C13H13N4O7P [P-1] by r²SCAN+rVV10 => average volume per atom 9.6 Å^3/atom
PdCuGa2 [P4/mmm] by DFT (r2SCAN) => average volume per atom 13.9 Å^3/atom
Cs6Hg2Cl [P21/c] by DFT (r2SCAN) => average volume per atom 66.3 Å^3/atom
Hf4AuInC2 [P-6m2] by DFT (r2SCAN) => average volume per atom 17.0 Å^3/atom
CuNpSe2 [P21/c] by DFT (r2SCAN) => average volume per atom 22.3 Å^3/atom [experiment: volume = 21.90 Å³/atom (100 K, diffraction)]
ordered LiTa0.5Nb0.5O2 [P-6m2] by DFT (r2SCAN) => average volume per atom 9.5 Å^3/atom
Mg2Rh3Sb [Cmmm] by DFT (r2SCAN) => average volume per atom 15.4 Å^3/atom
CuPdPtSe4 [Imma] by DFT (r2SCAN) => average volume per atom 20.5 Å^3/atom
Rb3Mn2GeBr9 [P-3m1] by r²SCAN+U+rVV10 => average volume per atom 31.1 Å^3/atom
Ta3Nb4Rh [P4/mmm] by DFT (r2SCAN) => average volume per atom 17.5 Å^3/atom
magnesium germanide [P4/nmm] by DFT (r2SCAN) => average volume per atom 20.3 Å^3/atom
Eu2RhCuIn4 [Amm2] by DFT (r2SCAN) => average volume per atom 22.9 Å^3/atom
Cs6CaCl8 [R-3] by r²SCAN+rVV10 => average volume per atom 36.8 Å^3/atom
Ta5Al [Cmmm] by DFT (r2SCAN) => average volume per atom 17.6 Å^3/atom
LaScMn2Si2C [Cm] by DFT (r2SCAN) => average volume per atom 16.8 Å^3/atom
CaAu8Al4 [I4/mmm] by DFT (r2SCAN) => average volume per atom 17.7 Å^3/atom